DFT results

mTASK gives CuScSeTe (R3m, No. 160) (-4.5% [11-20] uniaxial strain) a calculated E_gap of 0.24 eV.
rigid-ion Morse (force field) gives magnesium orthogermanate (Cmc21, No. 36) a B0 of 174 GPa. Experiment gives Mg2GeO4 (Pnma) a bulk modulus of 124.6 GPa (powder, synchrotron XRD in a diamond-anvil cell).
GFN1-xTB (tight binding) predicts that PbPd7 (Fm-3m, No. 225) has a polycrystalline longitudinal sound velocity of 3.885 km/s, an aggregate shear-wave velocity VS of 1.584 km/s and a θD from elastic constants of 210.2 K.
M05-2X predicts that CaPdCl6 (R-3m) (on the lattice of SrPdCl6) (remark: doubtful: the run may have ended in a false, metastable or unconverged electronic or spin state) has a calculated E_gap of 4.18 eV.
r2SCAN+rVV10 gives Nb2CoCu (I4/mmm) (+1.5% uniaxial strain along [110]) a cell volume per atom of 14.4 A^3/atom.
HSE06 predicts that Zr2WSi2 (P4/mbm) (+2.4% biaxial strain in the (001) plane) has a DOS within ~0.2 eV of EF of 0.215 states/eV per atom.
optB88-vdW predicts that TiNi4Au (F-43m) (at 10 GPa) has a calculated E_gap of 0.00 eV.
r2SCAN+D3(BJ) predicts that ordered Hf0.75Zr0.25S1.25Te0.75 (P3m1, No. 156) (+1.6% isotropic strain within the (0001) plane) has an εzz (z normal to the (0001) plane) of -0.876 %.
r²SCAN predicts that Fe5Si (P-62m, No. 189) has a DOS within ~0.2 eV of EF of 0.740 states/eV per atom, a spin polarisation near the Fermi level of -57.47 % and a largest on-site spin moment of 2.660 Bohr magnetons.
PET-MAD-S 1.6 (machine-learned potential) predicts that Ag2CuIn (P3m1, No. 156) has a cell volume per atom of 17.4 A^3/atom.
r²SCAN gives AlO3Ti (Pnma, No. 62) (-3% [010] uniaxial strain) a largest on-site spin moment of 0.920 Bohr magnetons, an energy difference ΔE with respect to the unstrained lattice of 6.343 meV per atom and a uniaxial tensile stress (negative in compression) of -7.800 GPa.
rVV10 predicts that C32H16O6 (P21/c, No. 14) (at a pressure of 1 GPa) has a cell volume per atom of 9.4 A^3/atom. As measured, C32H16O6 (P21/c) at ambient pressure has a volume of 10.56 Å³/atom (diffraction).
r²SCAN gives Ba2BiHfO6 (P-1, No. 2) a cell volume per atom of 15.6 A^3/atom.
rVV10 gives C5H5BrClN (Pca21, No. 29) (at a pressure of 0.5 GPa) a cell volume per atom of 11.9 A^3/atom. Measurements on C5H5BrClN (Pca21) at ambient pressure find a volume of 12.89 Å³/atom (297 K, diffraction).
EV93 gives FeGeRh2 (Fm-3m, No. 225) (same cell size and shape as FeCo2Ge) a magnetization M of 0.85 μB/atom. In experiments on unstrained FeGeRh2 (phase not stated), the saturation moment per atom is 0.547 μB (77 K, in 3 kOe).
r2SCAN+D3(BJ) predicts that C2Cl4N3Sb (Cmcm) has an average electron effective mass of 0.83 m₀.